Simulation summary

ordered CrTa$_{0.5}$Nb$_{0.5}$O$_{4}$ [Amm2]; r2SCAN; magnetization M 0.00 μB/atom
NbO$_{5}$Ta [I4mm]; PBE (remark: doubtful: it includes the strain energy of another functional's geometry); formation energy -2.69 eV/atom
GeN$_{4}$Si$_{2}$Zn [I-4], pressurized to 6 GPa; PBE; electronic density of states near the Fermi level (within about 0.2 eV) 0.090 states/eV per atom
I$_{6}$K$_{2}$Sn [P4/mnc]; PBE; calculated density 4.015 g/cc; average nearest-neighbor distance 3.108 Å; a-axis length 7.988 Å; c 12.42 Å; mean distance between the I site and its first-shell neighbors 2.915 Å
hexagonal CdSe, -1.5% [11-20] uniaxial strain; HSE06@PBE; calculated direct band gap 1.483 eV; vs measured: unstrained CdSe (P63mc): band gap 1.74 eV (300 K)
GdKO$_{2}$ [R-3m]; r2SCAN (remark: without LO-TO splitting); highest phonon wavenumber at q = 0 (without LO–TO splitting) 466 cm^-1
BiLiO$_{3}$ [R-3c], (0001) biaxial strain, ε = -1%; PBE; calculated direct band gap 0.705 eV; vs measured: unstrained BiLiO3 (Pccn): optical gap 1.8 eV (diffuse reflectance)
ordered GaP$_{0.5}$As$_{0.5}$ [Pmn2$_{1}$]; GFN1-xTB (tight binding); G$_{H}$ 32.44 GPa; Hill-averaged Young's modulus 83.04 GPa; VRH Poisson's ratio 0.280; theoretical Vickers hardness (H$_{v}$, empirical model) 4.898 GPa; speed of sound (longitudinal, polycrystalline) 4.919 km/s; polycrystalline transverse sound velocity 2.719 km/s
PbTe$_{2}$Zn [I4/mcm], pressurized to 3 GPa; AM05 (remark: doubtful: the gap is so narrow that the bands may be crossed or inverted); calculated direct band gap 0.140 eV
BiMnS3 [C2/m], +0.75% biaxial strain in the (010) plane; rev-vdW-DF2; largest Bi–ligand distance in the first coordination shell 2.781 Å; ε$_{zz}$ (z normal to the (010) plane) -0.608 %
S$_{3}$Zr [P2$_{1}$/m], (001) biaxial strain, ε = +1%; MACE-MPA-0+D3(BJ) (machine-learned potential); energy difference ΔE with respect to the unstrained lattice 1.719 meV/atom; direction-averaged in-plane stress σ$_{ip}$ (positive for tension) 1.304 GPa
ordered ScIn$_{0.5}$Ga$_{0.5}$O$_{3}$ [R3], (0001) biaxial strain, ε = -0.75%; PBEsol (remark: doubtful); hole effective mass (harmonic mean over directions) 1.944 m0
ScBAl2N4 [Pm]; PET-OMat-S (machine-learned potential); formation energy -1.21 eV/atom
Tl2CdSnTe4 [I-42m], -0.75% uniaxial strain along [110]; LDA (remark: doubtful: the gap is so narrow that the bands may be inverted); hole effective mass (harmonic mean over directions) 0.429 m0
ReMo3S4Se4 [Pm]; revTPSS; calculated E$_{gap}$ 0.00 eV
S$_{5}$SnW [I4mm]; LDA; DOS at the Fermi level 0.443 states/eV per atom
CsCrSiO4 [Pnma]; PBE+U; a-axis length 9.220 Å; b-axis lattice constant 5.473 Å; c 10.34 Å
ordered In$_{0.25}$Ga$_{0.75}$As$_{0.5}$Sb$_{0.5}$ [R3m]; PBE; a-axis length 4.315 Å; c 42.26 Å; calculated density 5.244 g/cc; average nearest-neighbor distance 2.601 Å
MgO$_{3}$Ti [I4/mcm], pressurized to 2 GPa; MACE-MPA-0 (machine-learned potential); V/N 10.6 Å3/atom; vs measured: MgO3Ti (R-3) at ambient pressure: volume 10.25 Å³/atom (diffraction)
C$_{2}$Na$_{2}$Pd [P-3m1], (0001) biaxial strain, ε = -2%; PBEsol; lowest ω$_{opt}$(Γ) (< 0 if imaginary) 91.47 cm^-1
zinc-blende Si$_{0.5}$Ge$_{0.5}$, pressurized to 4 GPa; LDA; V/N 19.8 Å3/atom
CoINiP [P3m1]; rev-vdW-DF2; a-axis length 3.699 Å; c 6.542 Å; calculated density 5.902 g/cc; average nearest-neighbor distance 2.233 Å
cubic CoLaO$_{3}$, pressurized to 10 GPa; WC; electronic density of states near the Fermi level (within about 0.2 eV) 0.794 states/eV per atom; spin polarisation near the Fermi level -77.52 %
Au$_{2}$CuPd$_{3}$Sn$_{2}$ [Pmm2]; MACE-MPA-0 (machine-learned potential); formation energy -0.27 eV/atom